| crystal | space group | system | method | cell volume per atom [Å^3/atom] | expt. |
|---|---|---|---|---|---|
| TiFeCoAl | F-43m | - | vdW-DF2 | 12.8 | - |
| Pb2SnSSe2 | P-3m1 | - | r2SCAN+rVV10 | 27.3 | - |
| HfNiBi | F-43m | - | HSE06 | 19.8 | - |
| Cs3VO2S2 | Imm2 | - | PBEsol+U | 31.2 | - |
| AlIn3SbAs3 | Pm | - | rMS-RPBEl | 29.1 | - |
| Zn2SnSiAs4 | I-42m | (001) biaxial strain, ε = +1.6% | HSE06 | 23.8 | - |
| alpha-Bi2SeO5 | Aem2 | (001) biaxial strain, ε = +4.5% | r2SCAN+rVV10 | 16.8 | unstrained Bi2SeO5 (Aem2): volume = 15.91 Å³/atom (293 K, diffraction) |
| W3Fe5 | P4/mmm | - | MACE-MPA-0 (machine-learned potential) | 13.0 | - |
| Mn2AlGe | I4mm | - | r2SCAN | 13.3 | - |
| Pb2Sn2Se3Te | Cm | - | HISS | 29.9 | - |
| TaRhAu2 | P4/mmm | - | r2SCAN | 16.4 | - |
| K4AuBr2Cl | P2/m | - | revTPSS | 36.6 | - |